Simulation summary

dwornikite (NiSO4·H2O) was studied in r2SCAN, where its volume equals 9 Å³ per atom. In the lab, NiSO4·H2O (C2/c) shows a volume of 9.53 Å³/atom (diffraction).

MnP-type PtGe was studied in optB88-vdW, where its lattice constant a equals 5.872 Å, its lattice constant b equals 3.749 Å and its lattice constant c equals 6.173 Å. Experiment gives PtGe (Pnma) a = 5.732, b = 3.701, c = 6.088 Å (diffraction, on the paper's own axes).

c-BAs was studied in rev-vdW-DF2, where its bulk modulus equals 133 GPa. Experimentally, it has a bulk modulus of 148 GPa (zinc blende).

wulfenite (PbMoO4) (space group I41/a) was studied in HSE06+D3 (remark: D3 may have made this false), where its electronic permittivity equals 4.66.

Within PBE0, orthorhombic WTe2 is found to have a magnetic moment of 0.0 μB per atom.

barite (BaSO4) was studied in r²SCAN+D4, where its bulk modulus equals 61 GPa. As measured, it has a bulk modulus of 55 GPa (295 K, Voigt-Reuss-Hill average of measured elastic constants).

Within r²SCAN0, ErPO4 (space group No. 141) (remark: without LO-TO splitting) is found to have a highest zone-center phonon of 1106 cm⁻¹. As measured, ErPO4 (I41/amd) has a highest zone-centre phonon of 1058 cm⁻¹ (295 K, micro-Raman).

zinc blende MnS was studied in r²SCAN, with HSE06's ε∞, where its highest phonon at Γ with LO-TO splitting equals 350 cm⁻¹ and its LO phonon at Γ equals 350 cm⁻¹.

Within r²SCAN0, half-Heusler HfCoSb is found to have a lattice constant a of 5.985 Å. In the lab, it shows a = 6.04 Å.

Ba2YCu3O7 (space group Pmmm) was studied in B3LYP, where its volume equals 14 Å³ per atom. In the lab, it shows a volume of 13.24 Å³/atom (diffraction).

Within PBEsol, pyrite-type NiSe2 (space group Pa-3) is found to have a longitudinal speed of sound of 4.96 km/s, a transverse speed of sound of 2.62 km/s and a Debye temperature of 342 K. Measurements on it find a Debye temperature of 297 K (calorimetric, near 0 K, from T^3 law).

PbF2 (space group No. 225) was studied in r2SCAN, where its lattice constant a equals 5.924 Å. Experiment gives PbF2 (Fm-3m) a = 5.94 Å (β, fluorite).

Within PBE, CsCl-type ScIr is found to have a magnetic moment of 0.0 μB per atom.

Within revPBE+D3, LuCoC2 (space group Amm2) is found to have a volume of 11 Å³ per atom.

ThOTe (space group No. 129) was studied in HSE06 (remark: it relaxed far from the starting structure), where its formation energy equals -2.8 eV per atom.

RbTi2(PO4)3 (space group No. 167) was studied in HSE06+D3, where its lattice constant a equals 8.267 Å and its lattice constant c equals 23.510 Å. In experiments on it, a = 8.35, c = 23.43 Å (rhombohedral).

WOF4 (space group P-1) was studied in PBE0 (remark: it relaxed far from the starting structure), where its lattice constant a equals 5.828 Å, its lattice constant b equals 9.173 Å, its lattice constant c equals 9.255 Å, its cell angle α equals 110.10 degrees, its cell angle β equals 90.84 degrees and its cell angle γ equals 90.76 degrees.

Within vdW-DF-cx, LaCoGe3 (space group I4mm) is found to have a spin moment of Co of 0.00 μB.

Within r²SCAN-L, TlBiS2 (space group No. 166) is found to have a volume of 28 Å³ per atom. In the lab, it shows a volume of 26.59 Å³/atom (295 K, diffraction).

orthorhombic Ag8GeS6 (r²SCAN-relaxed geometry) was studied in r²SCANh, where its theoretical least direct gap equals 1.54 eV. In experiments on it, the band gap is 1.4 eV (single crystal).

CaWO4 (space group No. 88) was studied in PBE, where its electronic permittivity equals 3.73. As measured, it has an electronic permittivity of 3.65 (scheelite, in the basal plane).

Within revPBE, portlandite Ca(OH)2 is found to have a bulk modulus of 14 GPa. Experiment gives Ca(OH)2 (P-3m1) a bulk modulus of 32.4 GPa (trigonal portlandite (brucite group), single crystal, Brillouin spectroscopy).

Y3Fe5O12 garnet (single point on the HSE06+D3 geometry) was studied in HSE06, where its electronic permittivity equals 4.62. Experimentally, it has an electronic permittivity of 4.84 (garnet).

rhombohedral B4C (space group No. 166) was studied in BLYP, where its static dielectric constant equals 9. In experiments on B4C (R-3m), the static permittivity is 10 (rhombohedral).

Within revTPSS, lacunar spinel GaNb4S8 is found to have a spin moment of Nb of 0.00 μB.

Within r²SCAN+rVV10, at 300 K with vibrations, rock salt BaSe (space group No. 225) is found to have a volume of 36 Å³ per atom. In the lab, it shows a volume of 35.94 Å³/atom (diffraction).

Within BLYP, CdSb-type ZnSb is found to have a lattice constant a of 6.527 Å, a lattice constant b of 7.986 Å and a lattice constant c of 8.435 Å. Experimentally, it has a = 6.218, b = 7.741, c = 8.115 Å (diffraction, on the paper's own axes).

BiVO2(SeO3)2 (space group P21/c) was studied in optB86b-vdW, where its lattice constant a equals 6.798 Å, its lattice constant b equals 7.164 Å, its lattice constant c equals 27.148 Å and its cell angle β equals 90.41 degrees.

cubic spinel CdIn2O4 was studied in MS2, where its volume equals 14 Å³ per atom. In experiments on it, the volume is 13.75 Å³/atom (diffraction).

Within r²SCAN with independent particles and HSE06's gap, at 589 nm, Ba3MgTa2O9 (space group No. 164) (r²SCAN-relaxed geometry) is found to have a refractive index of 2.07 and a birefringence of 0.0192.

Within revPBE+D3, olivine-type Cd2GeO4 (space group No. 62) is found to have a volume of 14 Å³ per atom. Measurements on it find a volume of 13.54 Å³/atom (diffraction).

rock-salt HfC (space group Fm-3m) was studied in vdW-DF2, where its lattice constant a equals 4.732 Å. When HfC (Fm-3m) is measured, a = 4.638 Å (fcc).